First-principles data

Within HSE06+D3, diamond-cubic Ge (Fd-3m) is found to have a static dielectric constant of 14.8. Measurements on Ge (Fd-3m) find a static permittivity of 16 (roughly, at room temperature). Within r²SCAN0, BiTaO4 (Pnna) is found to have a static dielectric constant of 51.5. In experiments on BiTaO4 (phase not stated), the static permittivity is 43.5 (ceramic, at microwave frequency). Within revPBE, Ca2 In1 Nb1 O6 (P21/c) is found to have a static dielectric constant of 37.5. Experimentally, Ca(In0.5Nb0.5)O3 (alloy, perovskite) has a static permittivity of 30 (ceramic, microwave frequency). Y3Ga5O12 garnet was studied in r²SCAN+rVV10, where its static dielectric constant equals 12.2. Experimentally, it has a static permittivity of 11.56 (ceramic, microwave frequency). Within r²SCANh, sillenite-type Bi12GeO20 is found to have a static dielectric constant of 38.6. In experiments on it, the static permittivity is 40 (cubic, single crystal). inverse spinel CuFe2O4 (Imma) was studied in r²SCAN+D4, with HSE06's ε∞, where its static dielectric constant equals 18.9. Experiment gives CuFe2O4 (I41/amd) a static permittivity of 8.65 (298 K, at 6.6 cm wavelength, slowly cooled). orthoferrite TmFeO3 was studied in PBE+U, where its static dielectric constant equals 29.4. BaSm2CuO5 (Pnma) was studied in revPBE, where its static dielectric constant equals 27.8. Experiment gives it a static permittivity of 16.5 (ceramic, microwave frequency). cubic diamond (C) was studied in PBE+D3, where its static dielectric constant equals 5.8. In experiments on it, the static permittivity is 5.7 (diamond, CVD). eulytine-type Bi4Ge3O12 was studied in DFT-PBEsol, where its static dielectric constant equals 16.6. In the lab, Bi4Ge3O12 (I-43d) shows a static permittivity of 16 (cubic, single crystal, unclamped). Within r²SCAN0, hardystonite (Ca2ZnSi2O7) is found to have a static dielectric constant of 10.2. Experiment gives it a static permittivity of 11 (polycrystal, microwave measurement). diopside (CaMgSi2O6) (C2/c) was studied in DFT-PBEsol, where its static dielectric constant equals 8.6. When it is measured, the static permittivity is 8.3 (monoclinic C2/c, ceramic, at 8-12 GHz, corrected for porosity). cubic BN was studied in RPBE, where its static dielectric constant equals 7.1. When it is measured, the static permittivity is 7.1 (300 K, infrared reflectivity). Within RPBE, Li1 Mg1 O4 V1 (Cmcm) is found to have a static dielectric constant of 10.5. When it is measured, the static permittivity is 9.1 (microwave dielectric measurement). Ca1 O5 Te2 (P21/c) was studied in r²SCANh, where its static dielectric constant equals 12.2. In the lab, Ca1 O5 Te2 (phase not stated) shows a static permittivity of 19.3 (ceramic, at 10 GHz). cubic Na2MoO4 was studied in DFT (LDA), where its static dielectric constant equals 5.9. Experiment gives it a static permittivity of 4.1 (α, ceramic, at 13.394 GHz, sintered at 660 °C).